According to HISS+SOC, Ga2SeTe2 in R-3m has a computed band-gap energy of 0.00 eV. In the lab, Ga2SeTe2 (defect zincblende, vacancies without long-range order, F-43m) shows a band gap of 1.27 eV (optical transmission and reflectance).
At the vdW-DF2 level, Mg2Pb3GeSn2S8 in C2/m shows a computed band-gap energy of 0.16 eV.
At the HSE06 level, Co8 P8 Se3 Te5 in P1 (-3% biaxial strain in the (001) plane) shows a computed band-gap energy of 1.11 eV.
According to MN12-SX, Al1 Cr1 Hf1 Ru1 in F-43m (spins parallel) has a computed band-gap energy of 0.97 eV.
At the GW (G0W0 from HSE06) level, hexagonal LiO in P63/mmc shows a computed band-gap energy of 6.72 eV. In experiments on it, the optical gap is 3.0 eV (powder, 295 K, UV/Vis diffuse reflectance).
At the PBEsol level, La1 Ni2 Pd3 in P6/mmm shows a computed band-gap energy of 0.00 eV.
According to DD-r2SCANH, ordered Zr0.75Ti0.25O2 in P-43m (at 2.5 GPa) has a computed band-gap energy of 5.61 eV.
According to BEEF-vdW, Au1 Bi4 Fe1 in P2/m (on the lattice of FeAuSb4) has a computed band-gap energy of 0.00 eV.
At the r2SCAN level, Be1 N4 Sc2 Si1 in I-42m (on the lattice of BeAl2SiN4) shows a computed band-gap energy of 1.16 eV.
At the HSE06 level, N6 Sc8 Zr1 in R-3 (at 3 GPa) shows a computed band-gap energy of 0.00 eV.
At the PBEsol level, Al1 Ga3 P1 Sb3 in R3m (+0.5% biaxial strain in the (0001) plane) shows a computed band-gap energy of 0.00 eV.
According to DD-r2SCANH, cinnabar (HgS) in P3221 (at 2 GPa) has a computed band-gap energy of 2.12 eV. Experimentally, HgS (α (cinnabar), P3121) at ambient pressure has a band gap of 2.03 eV (298 K, direct).
At the PBEsol level, Ba3Nb2TiO9 in P-3m1 (at 20 GPa) shows a computed band-gap energy of 0.00 eV.
At the PBEsol level, As2 In3 Sb1 in P31m shows a computed band-gap energy of 0.00 eV.
At the HSEsol level, NiSi in Pmmn (+5.4% shear strain between [010] and [100]) shows a computed band-gap energy of 0.00 eV. In the lab, unstrained NiSi (Pnma) shows a band gap of 0 eV (metallic, no gap).
According to rev-vdW-DF2, In2P2SnO8 in P-3 has a computed band-gap energy of 3.03 eV.